DFT results

PBE+D3(BJ) predicts that GaInS2 (P-6m2) (under an applied pressure of 1.5 GPa) has a min. optical phonon freq. at Γ (imag. as negative) of 26.98 cm⁻¹.

PET-MAD-S 1.6+D3(BJ) (machine-learned potential) predicts that wurtzite AlSb (P63mc) (-0.75% biaxial strain in the (10-10) plane) has a min. optical phonon freq. at Γ (imag. as negative) of 46.33 cm⁻¹.

PET-MAD-S 1.6 (machine-learned potential) predicts that CMoNNb (P3m1) has a min. optical phonon freq. at Γ (imag. as negative) of 157.7 cm⁻¹.

Stillinger-Weber (force field) predicts that Hg2SSe (Cm) has a min. optical phonon freq. at Γ (imag. as negative) of 46.15 cm⁻¹.

WC predicts that perovskite-type BLaRh3 (uniaxial strain ε = +2.25% along [001]) has a min. optical phonon freq. at Γ (imag. as negative) of 59.63 cm⁻¹.

PET-MAD-S 1.6 (machine-learned potential) gives AgI4La (Pmc2_1) a min. optical phonon freq. at Γ (imag. as negative) of 11.12 cm⁻¹.

PBE+D3(BJ) gives Ga2STe (P-6m2) (ε_biax = -1.5% in the (0001) plane) a min. optical phonon freq. at Γ (imag. as negative) of 20.43 cm⁻¹.

PET-MAD-S 1.6+D3(BJ) (machine-learned potential) gives Al8S3Se3Te2 (P3m1) a min. optical phonon freq. at Γ (imag. as negative) of 10.93 cm⁻¹.

GGA-PBE predicts that O3TiZn (Pna2_1) has a min. optical phonon freq. at Γ (imag. as negative) of 60.58 cm⁻¹.

GGA-PBE gives Al3W (I4/mmm) a min. optical phonon freq. at Γ (imag. as negative) of 182.3 cm⁻¹.

PET-OMat-S (machine-learned potential) gives InBSb2 (R3m) a min. optical phonon freq. at Γ (imag. as negative) of 35.72 cm⁻¹.

vdW-DF-C09 gives Cl2Hg (R-3m) a min. optical phonon freq. at Γ (imag. as negative) of 104.7 cm⁻¹.

PET-MAD-S 1.6 (machine-learned potential) predicts that beta-Ti3Au (Pm-3n) (+1.6% biaxial strain in the (001) plane) has a min. optical phonon freq. at Γ (imag. as negative) of 95.38 cm⁻¹.

GGA-PBEsol predicts that Al3As4Ga (Amm2) (uniaxial strain ε = -3% along [100]) has a min. optical phonon freq. at Γ (imag. as negative) of 59.62 cm⁻¹.

PET-OMAD-S (machine-learned potential) predicts that La2NP (R-3m) ((0001) plane strained biaxially by +1%, remaining dimensions unchanged) has a min. optical phonon freq. at Γ (imag. as negative) of -91.86 cm⁻¹.

GGA-PBEsol gives MgZn3O4 (Pmm2) (-3% biaxial strain in the (001) plane) a min. optical phonon freq. at Γ (imag. as negative) of 78.07 cm⁻¹.

GGA-PBEsol gives ZnSiN2 (P3m1) (+1.6% uniaxial strain along [1-100], other dimensions held) a min. optical phonon freq. at Γ (imag. as negative) of 161.8 cm⁻¹.

GGA-PBE predicts that BBe2F2NaO3 (R32) has a min. optical phonon freq. at Γ (imag. as negative) of -61.40 cm⁻¹, a mean high-frequency relative permittivity of 2.172, a long-wavelength index of refraction (isotropic average) of 1.474 and a birefringence (ne − no) of -0.099.

GGA-PBE predicts that CGe2Si (Pmm2) (uniaxial strain ε = +2% along [010]) has a min. optical phonon freq. at Γ (imag. as negative) of 128.0 cm⁻¹.

GGA-PBEsol predicts that GaAlPSb (P3m1) has a min. optical phonon freq. at Γ (imag. as negative) of 50.41 cm⁻¹.

SevenNet-l3i5 (machine-learned potential) gives C4Ge2Si5Sn (Cm) a min. optical phonon freq. at Γ (imag. as negative) of 75.70 cm⁻¹.

GGA-PBE gives Mo2NbTa (P2/m) a min. optical phonon freq. at Γ (imag. as negative) of 143.1 cm⁻¹.

GGA-PBEsol gives Mg2O3Zn (C2/m) ((001) plane strained biaxially by -3%, remaining dimensions unchanged) a min. optical phonon freq. at Γ (imag. as negative) of 151.1 cm⁻¹, a mean high-frequency relative permittivity of 3.672 and a long-wavelength index of refraction (isotropic average) of 1.916.

PET-OMAD-S (machine-learned potential) gives GaSb (P4/mmm) (at 1.5 GPa) a min. optical phonon freq. at Γ (imag. as negative) of 55.66 cm⁻¹.

MACE-MPA-0 (machine-learned potential) predicts that B2CdO6Zr (R-3) has a min. optical phonon freq. at Γ (imag. as negative) of 119.6 cm⁻¹.

GGA-PBE predicts that TiRh2Al (P4/mmm) has a min. optical phonon freq. at Γ (imag. as negative) of 106.2 cm⁻¹.

GGA-PBEsol gives AlN (uniaxial strain ε = -1% along [0001]) a min. optical phonon freq. at Γ (imag. as negative) of 237.7 cm⁻¹.

PET-OMat-S+D3(BJ) (machine-learned potential) predicts that GeLi2O3 (Cmc2_1) (ε_biax = +0.5% in the (010) plane) has a min. optical phonon freq. at Γ (imag. as negative) of 150.2 cm⁻¹.

GGA-PBEsol predicts that AlGaO6Sc2 (R3) has a min. optical phonon freq. at Γ (imag. as negative) of 196.4 cm⁻¹, a mean high-frequency relative permittivity of 4.428, a long-wavelength index of refraction (isotropic average) of 2.104 and a birefringence (ne − no) of -0.067.

GGA-PBEsol predicts that AsFMgZn (P3m1) (under an applied pressure of 6 GPa) has a min. optical phonon freq. at Γ (imag. as negative) of -119.1 cm⁻¹.

LDA gives BeSe (P63/mmc) a min. optical phonon freq. at Γ (imag. as negative) of -176.5 cm⁻¹, a mean high-frequency relative permittivity of 11.90, a long-wavelength index of refraction (isotropic average) of 3.450 and a birefringence (ne − no) of 0.191. Experiment gives BeSe (F-43m) an electronic permittivity of 6.1.

PET-OMat-S (machine-learned potential) predicts that Ba2CrMnO6 (P-3m1) has a min. optical phonon freq. at Γ (imag. as negative) of -30.67 cm⁻¹.